Simulation summary

According to HSE06 hybrid DFT, SnC2N2S2 (space group P-1) has a calculated direct gap Eg,dir of 3.241 eV. When SnC2N2S2 (P-1) is measured, the optical gap is 3.37 eV (powder, diffuse reflectance). At the r2SCAN meta-GGA level, AuInSn (space group F-43m) shows a mean density of states in a window of roughly ±0.2 eV centred on EF of 0.317 states/eV per atom, an average band velocity magnitude at EF of 11.32 10⁵ m/s, a direction-averaged Drude plasma frequency of 6.695 eV and a (ρλ)_avg over directions of 13.03 10⁻¹⁶ Ω m². At the DFT (PBEsol) level, tetragonal PdAuZn (space group I4mm) shows a θD from elastic constants of 212.8 K. At the DFT (PBEsol) level, Zr2Pt2GaBi (space group I-42d) (remark: without LO-TO splitting) shows a highest optical phonon frequency at Γ of 228 cm⁻¹. According to r2SCAN meta-GGA, NbAu2 (space group P6/mmm) (at 8 GPa) has a dilatation ΔV/V of -3.646 %. According to HSE06 hybrid DFT, TaCo2B4 (space group Immm) has a calculated VBM–CBM gap of 0.00 eV. According to PET-OMat-S (machine-learned potential), orthorhombic ZnCd4SSe4 (space group Imm2) has a G_VRH of 17.88 GPa, a Young's modulus (Voigt–Reuss–Hill average) of 47.74 GPa, a Voigt-Reuss-Hill Poisson ratio ν_VRH of 0.335, a speed of sound (longitudinal, polycrystalline) of 3.737 km/s, a polycrystalline shear wave velocity of 1.861 km/s and a θD from elastic constants of 205.3 K. At the MS1 level, orthorhombic GaBP2 (space group Pmc2_1) shows an electron band mass of 0.31 m_e.